{"formula": "orthorhombic Al3In2As3P2", "sg": "No. 44", "case": "pressure: 8 GPa", "xc": "GGA-PBEsol", "remark": "without LO-TO splitting", "ω_max(Γ) [cm^-1]": 452}
{"formula": "tetragonal In2MgGeN4", "sg": "No. 121", "case": "-1.5% (100) biaxial strain", "xc": "r2SCAN meta-GGA", "remark": "without LO-TO splitting", "ω_max(Γ) [cm^-1]": 705}
{"formula": "hexagonal PdHfSi", "sg": "No. 189", "xc": "r2SCAN meta-GGA", "remark": "without LO-TO splitting", "ω_max(Γ) [cm^-1]": 355}
{"formula": "tetragonal RuMoSi", "sg": "No. 107", "xc": "GGA-PBEsol", "remark": "without LO-TO splitting", "ω_max(Γ) [cm^-1]": 373}
{"formula": "tetragonal ZnNi4La2Ge3", "sg": "No. 115", "case": "in the unit cell of La2Rh4ZnGe3", "xc": "MACE-MPA-0 (machine-learned potential)", "remark": "without LO-TO splitting", "ω_max(Γ) [cm^-1]": 168}
{"formula": "tetragonal Al4SbPBi2", "sg": "No. 82", "xc": "MACE-MPA-0 (machine-learned potential)", "remark": "without LO-TO splitting", "ω_max(Γ) [cm^-1]": 342}
{"formula": "rhombohedral SrBaF2", "sg": "No. 166", "xc": "HSE06 hybrid DFT", "remark": "without LO-TO splitting", "ω_max(Γ) [cm^-1]": 275}
{"formula": "tetragonal Be4CsP3", "sg": "No. 123", "case": "-1% [100] uniaxial strain", "xc": "GAM", "remark": "without LO-TO splitting", "ω_max(Γ) [cm^-1]": 624}
{"formula": "cinnabar-type CdTe", "sg": "No. 152", "case": "+1% [1-100] uniaxial strain", "experiment": "unstrained CdTe (F-43m): highest zone-centre phonon = 141 cm⁻¹ (Raman scattering)", "xc": "Stillinger-Weber (force field)", "remark": "without LO-TO splitting", "ω_max(Γ) [cm^-1]": 142}
{"formula": "Na2TaBiO6", "sg": "R3", "case": "+1.6% biaxial strain in the (10-10) plane", "xc": "GGA-PBEsol", "remark": "without LO-TO splitting", "ω_max(Γ) [cm^-1]": 781}
{"formula": "NbOIBr2", "sg": "C2", "xc": "rVV10", "remark": "without LO-TO splitting", "ω_max(Γ) [cm^-1]": 501}
{"formula": "Zn2Sc6O", "sg": "Fm-3m", "xc": "HSE06 hybrid DFT", "remark": "without LO-TO splitting", "ω_max(Γ) [cm^-1]": 419}
{"formula": "triclinic GaTeH", "sg": "No. 2", "xc": "r²SCAN+rVV10", "remark": "without LO-TO splitting", "ω_max(Γ) [cm^-1]": 4362}
{"formula": "monoclinic Zn3NCl2I", "sg": "No. 6", "xc": "MACE-MPA-0+D3(BJ) (machine-learned potential)", "remark": "without LO-TO splitting", "ω_max(Γ) [cm^-1]": 541}
{"formula": "Ru3Ga", "sg": "Fm-3m", "xc": "r2SCAN meta-GGA", "remark": "without LO-TO splitting", "ω_max(Γ) [cm^-1]": 208}
{"formula": "Ti2Ni2GeSi", "sg": "R3m", "xc": "PET-OMat-S (machine-learned potential)", "remark": "without LO-TO splitting", "ω_max(Γ) [cm^-1]": 336}
{"formula": "tetragonal Ga2MnCr3", "sg": "No. 99", "xc": "HSE03", "remark": "without LO-TO splitting", "ω_max(Γ) [cm^-1]": 425}
{"formula": "tetragonal F", "sg": "No. 87", "case": "pressure: 2 GPa", "xc": "rVV10", "remark": "without LO-TO splitting", "ω_max(Γ) [cm^-1]": 910}
{"formula": "ScHfZn4", "sg": "P4/mmm", "xc": "GGA-PBEsol", "remark": "without LO-TO splitting", "ω_max(Γ) [cm^-1]": 224}
{"formula": "orthorhombic NbW2TiC4", "sg": "No. 25", "xc": "MACE-MPA-0 (machine-learned potential)", "remark": "without LO-TO splitting", "ω_max(Γ) [cm^-1]": 606}
{"formula": "hexagonal Hf2SiC", "sg": "No. 194", "case": "in the unit cell of Hf2SiN", "xc": "BEEF-vdW", "remark": "without LO-TO splitting", "ω_max(Γ) [cm^-1]": 606}
{"formula": "orthorhombic NiGe", "sg": "Pnma", "case": "-3% biaxial strain in the (001) plane", "xc": "r2SCAN meta-GGA", "remark": "without LO-TO splitting", "ω_max(Γ) [cm^-1]": 298}
{"formula": "tetragonal Al2Co2Ti", "sg": "No. 139", "case": "pressure: 6 GPa", "xc": "HSE06 hybrid DFT", "remark": "doubtful: it relaxed to a cell whose proportions differ from the given one's by over 8%; without LO-TO splitting", "ω_max(Γ) [cm^-1]": 333}
{"formula": "rhombohedral PbGa2Br6", "sg": "No. 146", "case": "(0001)-plane biaxial strain: -4.5%, cell clamped out of plane", "xc": "rVV10", "remark": "without LO-TO splitting", "ω_max(Γ) [cm^-1]": 296}
{"formula": "monoclinic Mo2YLaN6", "sg": "No. 6", "case": "-2.4% [001] uniaxial strain", "xc": "r2SCAN meta-GGA", "remark": "without LO-TO splitting", "ω_max(Γ) [cm^-1]": 947}
{"formula": "tetragonal Cd3BeO4", "sg": "No. 121", "xc": "MACE-MPA-0 (machine-learned potential)", "remark": "without LO-TO splitting", "ω_max(Γ) [cm^-1]": 570}
{"formula": "cubic GaZr6Si", "sg": "No. 200", "xc": "HSE06 hybrid DFT", "remark": "without LO-TO splitting", "ω_max(Γ) [cm^-1]": 251}
{"formula": "monoclinic C6N4", "sg": "No. 14", "case": "pressure: 1 GPa", "xc": "HSE06+D3(BJ)", "remark": "without LO-TO splitting", "ω_max(Γ) [cm^-1]": 2396}
{"formula": "tetragonal InAgPt2", "sg": "No. 123", "xc": "HSE06 hybrid DFT", "remark": "without LO-TO splitting", "ω_max(Γ) [cm^-1]": 181}
{"formula": "rhombohedral ScZnSe2", "sg": "No. 166", "case": "in the unit cell of MgScSe2", "xc": "GGA-PBEsol", "remark": "without LO-TO splitting", "ω_max(Γ) [cm^-1]": 270}
{"formula": "monoclinic PbSbTe3", "sg": "No. 11", "xc": "rVV10", "remark": "without LO-TO splitting", "ω_max(Γ) [cm^-1]": 133}
{"formula": "VF2Cl2", "sg": "P2/c", "xc": "rVV10", "remark": "without LO-TO splitting", "ω_max(Γ) [cm^-1]": 582}